With PET-OMat-S (machine-learned potential), we obtain for NbMoN$_2$ (space group P$\bar{3}$m1) (ε$_{biax}$ = +1.6% in the (0001) plane) a mean atomic volume of 11 Å³/atom. In experiments on Co0.5Mn0.5B (alloy, Pnma), the saturation moment per atom is 0.4245 μB (VSM). With DFT-PBEsol, we obtain for MnCoB$_2$ (space group Pmn2$_1$) a total magnetic moment per atom of 0.5 μB/atom. Calculations on ordered AlP$_{0.25}$Sb$_{0.75}$ (space group Amm2) (at the lattice parameters of Ga$_4$PSb$_3$) with DFT-HSE06 yield a calculated direct gap E$_g$,dir of 0.988 eV. With DFT (LDA), we obtain for SnSi2C3 (space group I-4m2) a calculated bandgap energy of 1.2 eV. With B3LYP, we obtain for ScInGaN3 (space group Imm2) (-1.2% biaxial strain in the (001) plane) a calculated bandgap energy of 2.7 eV. With revPBE+D3(BJ), we obtain for Cu$_6$AlSn (space group Pmm2) (uniaxial strain ε = +1.5% along [001]) a mean density of states in a window of roughly ±0.2 eV centred on E$_F$ of 0.268 states/eV per atom. As measured, SnSe (Fm-3m) has a volume of 27.27 Å³/atom (diffraction). Calculations on rock-salt tin selenide with DFT-PBE yield a mean atomic volume of 28 Å³/atom. Calculations on PbCdSSe (space group R3m) (at p = 1 GPa) with DFT-PBEsol yield a ΔV/V$_0$ of -1.408 %. With DFT-PBEsol, we obtain for Li$_4$NbO$_4$ (space group I4/m) a unit-cell parameter a of 7.629 Å, a c lattice constant of 3.265 Å, a mass density of 3.228 g/cm^3, an average nearest-neighbor distance of 1.925 Å, a shortest Nb nearest-neighbour distance of 1.935 Å and a largest Nb–ligand distance in the first coordination shell of 1.935 Å. Calculations on In$_3$P$_2$As (space group Cm) (Cm configuration, 39% heteroatomic pairs) with GW (G₀W₀@PBE) yield a calculated direct gap E$_g$,dir of 0.751 eV. With TPSS, we obtain for Li$_5$TiNAs$_2$ (space group P4/mmm) a mean density of states in a window of roughly ±0.2 eV centred on E$_F$ of 0.143 states/eV per atom. With DFT-PBE, we obtain for Sn$_3$N$_4$ (tin nitride) (space group I$\bar{4}$3d) a ΔE$_f$ of 0.3 eV per atom. With MACE-MPA-0 (machine-learned potential), we obtain for ordered Nb$_{0.25}$Ta$_{0.75}$O$_2$ (space group P4/mmm) (remark: without LO-TO splitting) a highest Γ-point phonon frequency of 577 1/cm. With revPBE, we obtain for PdAu (space group R$\bar{3}$m) (+2.25% biaxial strain in (0001), no Poisson relaxation) a calculated bandgap energy of 0.0 eV. Calculations on Sn$_2$GaNbO$_6$ (space group P4/mmm) with SevenNet-l3i5 (machine-learned potential) yield a lowest q = 0 optical phonon frequency ν$_{opt}$ (minus sign if imaginary) of -196.8 1/cm. Calculations on FeCoAl$_2$As$_2$ (space group R$\bar{3}$m) (ε$_{biax}$ = +2% in the (11$\bar{2}$0) plane) with DFT-PBE yield a total magnetic moment per atom of 0.1 μB/atom. Calculations on FeCo$_2$ (space group P$\bar{6}$m2) (at p = 4 GPa) with DFT-PBEsol (remark: doubtful) yield a unit-cell parameter a of 2.431 Å, a c lattice constant of 11.64 Å, a mass density of 9.686 g/cm^3, an average nearest-neighbor distance of 2.386 Å, a shortest Co nearest-neighbour distance of 2.373 Å and a largest Co–ligand distance in the first coordination shell of 2.431 Å. With PET-OMat-S+D3(BJ) (machine-learned potential), we obtain for HfZrSe4 (space group P-3m1) (+2.25% biaxial strain in the (0001) plane, other dimensions held) an E(ε) − E(0) of 10.46 meV/atom and a direction-averaged in-plane stress σ$_{ip}$ (positive for tension) of 2.924 GPa. Measurements on unstrained SiC (2H, P63mc) find a band gap of 3.2 eV. Calculations on wurtzite silicon carbide (+2.25% shear deformation between [0001] and [1$\bar{1}$00]) with HSE06@PBE yield a calculated bandgap energy of 3.2 eV. With DFT-PBE, we obtain for ErCo6Ga6 (space group Immm, No. 71) a mean atomic volume of 14 Å³/atom. With DFT-r2SCAN, we obtain for NiCu$_2$Al$_3$ (space group Fmm2) a calculated bandgap energy of 0.0 eV. As measured, WSi2 (I4/mmm) has a volume of 13.48 Å³/atom (diffraction). With DFT-PBE, we obtain for tetragonal tungsten disilicide (space group I4/mmm) a mean atomic volume of 14 Å³/atom. Calculations on K$_2$NaGaAs$_2$ (space group Ibam) (ε$_{biax}$ = -3% in the (001) plane) with PET-OMat-S (machine-learned potential) yield an E(ε) − E(0) of 7.346 meV/atom and a direction-averaged in-plane stress σ$_{ip}$ (positive for tension) of -1.502 GPa. Measurements on unstrained ZrO2 (monoclinic, P21/c) find a smallest direct gap of 5.3 eV (electron energy loss spectroscopy). With mBJ, we obtain for polar orthorhombic zirconia (ε$_{biax}$ = -1% in the (100) plane) a calculated direct gap E$_g$,dir of 4.960 eV.